Calculated properties

- ordered Mg0.25Zn0.75Te [Amm2], (001) biaxial strain, ε = +1.5%: PBE+D3(BJ) volume 29.9 Å³/atom
- ordered MoSe0.5Te1.5 [P3m1], (0001) biaxial strain, ε = +1.5%: rev-vdW-DF2 volume 24.6 Å³/atom
- WGe2 [I4/mmm]: PBE volume 15.4 Å³/atom
- Mo2Se3Te [P3m1]: LDA volume 20.3 Å³/atom
- YScAlN3 [Imm2], at a pressure of 12 GPa: PBE volume 11.1 Å³/atom
- Hf9Mo3CrAs [P6_3/mmc]: PBE volume 19.9 Å³/atom
- CuRh2O4 [Fd-3m], +1% biaxial strain in the (001) plane: MACE-MPA-0 (machine-learned potential) volume 11.5 Å³/atom [experiment: unstrained CuRh2O4 (I41/amd): volume = 10.76 Å³/atom (295 K, diffraction)]
- ordered Ta0.5Nb0.5 [P2_1/m]: PBEsol volume 17.6 Å³/atom
- wurtzite BAs [P6_3mc]: r2SCAN volume 13.7 Å³/atom [experiment: BAs (F-43m): volume = 13.63 Å³/atom (diffraction)]
- In4Ga2P3As3 [Cm]: PBE volume 26.0 Å³/atom
- SrZn2PAs [P3m1]: MACE-MPA-0 (machine-learned potential) volume 22.0 Å³/atom
- LaIr3 [R-3m], at a pressure of 12 GPa: vdW-DF-cx volume 17.4 Å³/atom
- Co5Cu [P-62m], +2.4% uniaxial strain along [1-100]: MEAM (force field) volume 11.4 Å³/atom
- rocksalt CdTe: LDA volume 25.9 Å³/atom [experiment: CdTe (F-43m): volume = 34.01 Å³/atom (diffraction)]
- ordered ZnSe0.75S0.25 [P-43m]: PET-OMat-S+D3(BJ) (machine-learned potential) volume 21.8 Å³/atom
- Mo4S5Se3 [Pm], -2.4% biaxial strain in the (001) plane: PET-OMAD-S+D3(BJ) (machine-learned potential) volume 16.6 Å³/atom
- S2MoO9 [Cmmm]: PW91 volume 11.7 Å³/atom
- ordered Al0.75In0.25P [P-43m], (001) biaxial strain, ε = +1%: SevenNet-l3i5 (machine-learned potential) volume 22.4 Å³/atom
- InAlNSb [P3m1]: PBEsol volume 21.4 Å³/atom
- MgCo6P4 [P-6m2]: PBEsol volume 11.0 Å³/atom [experiment: volume = 11.62 Å³/atom (diffraction)]
- MgCdZn2O4 [Amm2]: SevenNet-0 (machine-learned potential) volume 14.1 Å³/atom
- InB7N8 [Cmm2], at a pressure of 8 GPa: rev-vdW-DF2 volume 8.6 Å³/atom
- MoAg [Cmmm]: PBE volume 16.6 Å³/atom
- PtS2 [P-3m1], uniaxial strain ∥ [1-100]: +0.8%: GFN1-xTB (tight binding) volume 16.6 Å³/atom [experiment: unstrained PtS2 (P-3m1): volume = 18.26 Å³/atom (diffraction)]